Calculated properties

## S5 Se1 W3 (space group Cm)
PET-MAD-S 1.6+D3(BJ) (machine-learned potential) results
atomic volume: 18 Å³ per atom

## Cl2 Co1 H4 O2 (space group C2/m)
WC results
max. atomic spin moment ms: 2.490 Bohr magnetons
measured: ordered moment = 3.3 μB (for Co, roughly, in a ferrimagnetic phase that a magnetic field induces, by neutron diffraction, on a single crystal)

## Pb3 S2 Se2 Sn1 (space group Pmm2)
SevenNet-0 (machine-learned potential) results
atomic volume: 28 Å³ per atom

## ordered Zr0.5Hf0.5Si (space group P2_1/m), Ge_Si defect (next to 3 Hf, 2 Si and 4 Zr), 1 of 16 replaced
DFT (r2SCAN) results
remark: doubtful: it includes the strain energy of another functional's geometry
substitutional energy: 0.3 eV

## Be4PdZn (space group F-43m)
DFT-PBE results
N(E) within ~0.4 eV of EF: 0.178 states/eV per atom

## ordered W0.5Mo0.5O2 (space group Cm), 2D sheet, layer number N = 1
DFT-PBE results
calculated minimum direct energy gap: 1.782 eV

## rhombohedral Bi2Se3 (space group R-3m), sheet, 2 layers
PET-OMAD-S+D3(BJ) (machine-learned potential) results
cleaving energy: 0.6 J m-2

## W3MoTe7Se (space group Pm), sheet, 1 layer
PBE+D3(BJ) results
N(E) within ~0.2 eV of EF: 0.227 states/eV per atom

## cubic strontium fluoride (space group Fm-3m), (110) face, t_film = 6.1 Å
DFT-PBEsol results
specific surface energy: 0.6 J m-2
measured: SrF2 (fluorite, Fm-3m): surface energy = 0.42 J/m² (controlled cleavage)

## La2LiAg3 intermetallic (space group R-3m)
DFT (LDA) results
N(E) within ~0.4 eV of EF: 1.025 states/eV per atom

## cuprite (cuprous oxide), O_i× defect, supercell of 24 atoms
LDA+U results
M_tot per cell: 2.059 Bohr magnetons
max. atomic spin moment ms: 0.444 Bohr magnetons

## B2 CoGa
DFT (LDA) results
atomic volume: 11 Å³ per atom
measured: volume = 11.98 Å³/atom (diffraction)